First-principles data

## WS2 (R-3m), start: r²SCAN
G0W0 from r²SCAN results
least direct gap by G0W0 from r2SCAN: 2.43 eV
excess of the least direct gap over the band gap by G0W0 from r2SCAN: 0.66 eV
experiment: WS2 (phase not stated): smallest direct gap = 1.93 eV (single crystal, 5 K, exciton transition at K point, optical absorption)

## aluminium thiophosphate (P-42c)
G0W0 from r²SCAN results
least direct gap by G0W0 from r2SCAN: 5.16 eV
excess of the least direct gap over the band gap by G0W0 from r2SCAN: 0.13 eV

## Hg5Sn2F12 (P-1), start: r²SCAN
G0W0 from r²SCAN results
least direct gap by G0W0 from r2SCAN: 3.78 eV
excess of the least direct gap over the band gap by G0W0 from r2SCAN: 0.26 eV

## Li3AsSe4 (I-42m)
G0W0 from r²SCAN results
least direct gap by G0W0 from r2SCAN: 3.08 eV
excess of the least direct gap over the band gap by G0W0 from r2SCAN: 0.00 eV

## chalcopyrite zinc tin diarsenide (I-42d), start: r²SCAN
G0W0 from r²SCAN results
least direct gap by G0W0 from r2SCAN: 0.69 eV
excess of the least direct gap over the band gap by G0W0 from r2SCAN: 0.00 eV
experiment: band gap = 0.73 eV (chalcopyrite, at Γ)

## Hg3SiSe2F6 (P-3m1)
G0W0 from r²SCAN results
least direct gap by G0W0 from r2SCAN: 5.48 eV
excess of the least direct gap over the band gap by G0W0 from r2SCAN: 0.41 eV

## hafnium zirconate (P21/c)
G0W0 from r²SCAN results
least direct gap by G0W0 from r2SCAN: 6.13 eV
excess of the least direct gap over the band gap by G0W0 from r2SCAN: 0.15 eV

## LiTaOF4 (C2)
G0W0 from r²SCAN results
least direct gap by G0W0 from r2SCAN: 7.86 eV
excess of the least direct gap over the band gap by G0W0 from r2SCAN: 0.01 eV

## Na2Sr2Ti4VSi2O16(PO4) (Pc)
G0W0 from r²SCAN results
least direct gap by G0W0 from r2SCAN: 5.55 eV
excess of the least direct gap over the band gap by G0W0 from r2SCAN: 0.03 eV

## Hg2SnS4 (I-4)
G0W0 from r²SCAN results
least direct gap by G0W0 from r2SCAN: 1.79 eV
excess of the least direct gap over the band gap by G0W0 from r2SCAN: 0.00 eV

## K2HgTe2 (Ibam)
G0W0 from r²SCAN results
least direct gap by G0W0 from r2SCAN: 2.58 eV
excess of the least direct gap over the band gap by G0W0 from r2SCAN: 0.23 eV

## LuZnPO (R-3m)
G0W0 from r²SCAN results
least direct gap by G0W0 from r2SCAN: 1.93 eV
excess of the least direct gap over the band gap by G0W0 from r2SCAN: 0.05 eV

## LiSbS2 (C2/m), start: r²SCAN
G0W0 from r²SCAN results
least direct gap by G0W0 from r2SCAN: 2.60 eV
excess of the least direct gap over the band gap by G0W0 from r2SCAN: 0.11 eV

## Li2BaSnS4 (I-42m), start: r²SCAN
G0W0 from r²SCAN results
least direct gap by G0W0 from r2SCAN: 4.33 eV
excess of the least direct gap over the band gap by G0W0 from r2SCAN: 0.00 eV
experiment: band gap = 3.07 eV (powder)

## KLaSiSe4 (P21), start: r²SCAN
G0W0 from r²SCAN results
least direct gap by G0W0 from r2SCAN: 3.76 eV
excess of the least direct gap over the band gap by G0W0 from r2SCAN: 0.10 eV

## wurtzite CdTe (P63mc)
G0W0 from r²SCAN results
least direct gap by G0W0 from r2SCAN: 1.78 eV
excess of the least direct gap over the band gap by G0W0 from r2SCAN: 0.00 eV
experiment: CdTe (wurtzite, P63mc): band gap = 1.53 eV (nanostructure, micro-photoluminescence)

## Sb2TeSe2 (R3m)
G0W0 from r²SCAN results
least direct gap by G0W0 from r2SCAN: 0.32 eV
excess of the least direct gap over the band gap by G0W0 from r2SCAN: 0.00 eV

## ScTaO4 (I41md), start: r²SCAN
G0W0 from r²SCAN results
least direct gap by G0W0 from r2SCAN: 5.46 eV
excess of the least direct gap over the band gap by G0W0 from r2SCAN: 0.26 eV

## cotunnite-type plumbous bromide, start: r²SCAN
G0W0 from r²SCAN results
least direct gap by G0W0 from r2SCAN: 4.80 eV
excess of the least direct gap over the band gap by G0W0 from r2SCAN: 0.14 eV
experiment: band gap = 4.1 eV (8 K, two-photon excitation spectroscopy)

## Li10Zn4O9 (P42/nmc)
G0W0 from r²SCAN results
least direct gap by G0W0 from r2SCAN: 5.11 eV
excess of the least direct gap over the band gap by G0W0 from r2SCAN: 0.00 eV

## Tl3(OH)2Cl (C2/m), start: r²SCAN
G0W0 from r²SCAN results
least direct gap by G0W0 from r2SCAN: 2.86 eV
excess of the least direct gap over the band gap by G0W0 from r2SCAN: 0.39 eV

## Sr2GeO4 (P21/c), start: r²SCAN
G0W0 from r²SCAN results
least direct gap by G0W0 from r2SCAN: 6.49 eV
excess of the least direct gap over the band gap by G0W0 from r2SCAN: 0.00 eV

## Cs2TeSe2 (Imm2), start: r²SCAN
G0W0 from r²SCAN results
least direct gap by G0W0 from r2SCAN: 1.90 eV
excess of the least direct gap over the band gap by G0W0 from r2SCAN: 0.04 eV

## 3R-zirconium(II) chloride, start: r²SCAN
G0W0 from r²SCAN results
least direct gap by G0W0 from r2SCAN: 2.03 eV
excess of the least direct gap over the band gap by G0W0 from r2SCAN: 0.58 eV